## In6Te2Se7 in Cm
r2SCAN+rVV10 results
V/N: 28.9 Å^3/atom

## AgHgGaTe3 in C2221
HSE06+D3 results
V/N: 30.7 Å^3/atom

## Li2CdGeO4 in I-4
r2SCAN results
V/N: 11.9 Å^3/atom
measured: Li2CdGeO4 (Pmn21): volume 11.65 Å³/atom (diffraction)

## SmRh3B2 in P6/mmm
r2SCAN results
V/N: 13.3 Å^3/atom
measured: volume 13.25 Å³/atom (diffraction)